Task: estimate the r2SCAN result for rhombohedral P3 Sn1 (R-3m).
Answer: volume 21.2 Å³ per atom
When P3 Sn1 (R-3m) is measured, the volume is 20.65 Å³/atom (diffraction).

Q: What does PBE+D3(BJ) give for InAlN2 (P3m1)?
A: The volume is 13.0 Å³ per atom.

Task: estimate the PBEsol result for Co (Fm-3m).
Answer: volume 10.4 Å³ per atom
When it is measured, the volume is 11.17 Å³/atom (diffraction).

Q: What does PBEsol give for rhombohedral Ca1 O6 Pb1 Ti2 (R3m) (biaxial ε_∥ = -1%, (0001) plane)?
A: The volume is 11.8 Å³ per atom.

Q: What does PET-OMat-S (machine-learned potential) give for trigonal Au3 Sb4 Sn2 (P-3m1)?
A: The volume is 26.7 Å³ per atom.

Q: What does EAM (force field) give for hexagonal Mg2 Pb1 Pt1 (P6₃/mmc) (1 GPa)?
A: The volume is 22.7 Å³ per atom.

Task: estimate the PET-MAD-S 1.6 (machine-learned potential) result for monoclinic Ag2 In2 Si1 (Cm).
Answer: volume 19.9 Å³ per atom

Q: What does SevenNet-0 (machine-learned potential) give for trigonal B3 In2 N9 Sc3 Y1 (P31m)?
A: The volume is 11.3 Å³ per atom.